DFT (r2SCAN) predicts that GaIr2O6 [P-42_1m, #113] has a cell volume per atom of 10.4 Å^3/atom. DFT (r2SCAN) gives Ir7Mg [Fm-3m, #225] a cell volume per atom of 14.2 Å^3/atom. r2SCAN+rVV10 predicts that Y7Cu3Te12 [P1] has a cell volume per atom of 30.6 Å^3/atom. DFT (r2SCAN) gives Ge2Mn13 [C2/m, #12] a cell volume per atom of 14.3 Å^3/atom. hybrid DFT (HSE06) gives Ag3CsO32Ta12 [P222, #16] a cell volume per atom of 11.2 Å^3/atom. r2SCAN+rVV10 gives Ca2SiS4 [Pnma] a cell volume per atom of 24.4 Å^3/atom. r2SCAN+rVV10 predicts that K2NiF4-type Ca2O4Si [I4/mmm, #139] has a cell volume per atom of 10.5 Å^3/atom. Measurements on Ca2O4Si (P21/c) find a volume of 12.37 Å³/atom (diffraction). r2SCAN+rVV10 gives Au2SnF8 [P-1] a cell volume per atom of 14.2 Å^3/atom. BEEF-vdW predicts that Pt8Re2Rh [C2/m, #12] has a cell volume per atom of 15.5 Å^3/atom. DFT (r2SCAN) predicts that C2SeTh2 [C2/c, #15] has a cell volume per atom of 20.1 Å^3/atom. r2SCAN+rVV10 gives AgBi15Ge16Te48 [C2, #5] a cell volume per atom of 33.6 Å^3/atom. DFT (r2SCAN) gives Ti3SnN2 [P63/mmc] a cell volume per atom of 12.6 Å^3/atom. r2SCAN+rVV10 predicts that PV2 [Pnma, #62] has a cell volume per atom of 12.5 Å^3/atom. r2SCAN+U+rVV10 gives CuMnO4V [Cmcm, #63] a cell volume per atom of 11.4 Å^3/atom. In experiments on it, the volume is 11.67 Å³/atom (293 K, diffraction). r2SCAN+U gives mcconnellite (CrCuO2) a cell volume per atom of 10.9 Å^3/atom. As measured, it has a volume of 10.91 Å³/atom (diffraction). r2SCAN+rVV10 gives Bi3Ni [Im-3, #204] a cell volume per atom of 27.1 Å^3/atom. DFT (r2SCAN) predicts that Al3CoHf2 [R-3m, #166] has a cell volume per atom of 16.2 Å^3/atom. DFT (r2SCAN) predicts that Zn4TeS3 [P-43m] has a cell volume per atom of 21.7 Å^3/atom. r2SCAN+rVV10 predicts that BaYTl2 [P4/mmm] has a cell volume per atom of 31.5 Å^3/atom. r2SCAN+rVV10 predicts that Ba2Mg3F10 [C2/m] has a cell volume per atom of 13.0 Å^3/atom. revTPSS gives CoSc4Zn3 [P4/mmm, #123] a cell volume per atom of 17.3 Å^3/atom. r2SCAN+rVV10 gives Sc8HfN6 [R-3] a cell volume per atom of 14.0 Å^3/atom. DFT (r2SCAN) gives Al2GdSi2 [P-3m1, #164] a cell volume per atom of 20.2 Å^3/atom. In experiments on it, the volume is 20.26 Å³/atom (diffraction). r2SCAN+rVV10 gives GaLa2Te [R-3m, #166] a cell volume per atom of 32.5 Å^3/atom. DFT (r2SCAN) gives Al3LaRh2 [P6/mmm, #191] a cell volume per atom of 18.1 Å^3/atom. r2SCAN+rVV10 predicts that LiRhSn4 [I4/mcm, #140] has a cell volume per atom of 20.6 Å^3/atom. In the lab, it shows a volume of 20.55 Å³/atom (diffraction). DFT (r2SCAN) gives FeB-type BHf a cell volume per atom of 12.9 Å^3/atom. DFT (r2SCAN) gives Nb2W3 [I4/mmm, #139] a cell volume per atom of 16.6 Å^3/atom. DFT (r2SCAN) predicts that kagome FeSn has a cell volume per atom of 18.3 Å^3/atom. Experimentally, it has a volume of 18.15 Å³/atom (diffraction). HSEsol gives Br40Hg7PbTl24 [I-4m2, #119] a cell volume per atom of 31.9 Å^3/atom. r2SCAN+rVV10 gives CInLa3 [Pm-3m, #221] a cell volume per atom of 28.6 Å^3/atom. DFT (r2SCAN) gives CuHgInTe3 [I-42d, #122] a cell volume per atom of 32.0 Å^3/atom.